1. rutile titanium dioxide, (110) surface plane, 6.5 Å thick: DFT-LDA ionization potential 7.83 eV [expt.: ionisation energy 8.2 eV ((110) face)]
2. InAl2BP4 (P3m1), (11-20) surface, 9.4 Å film: DFT (PBEsol) ionization potential 5.01 eV
3. BiSbV2O8 (P422): PET-OMAD-S (machine-learned potential) (remark: doubtful: the cell and its end members may not have kept one structure) energy of mixing from BiVO4 and SbVO4 in the P4/nbm structure 1.764 meV/atom
4. sodium antimonite (#15), (001) surface plane, 6.6 Å thick: HSE06@PBE electron affinity 2.86 eV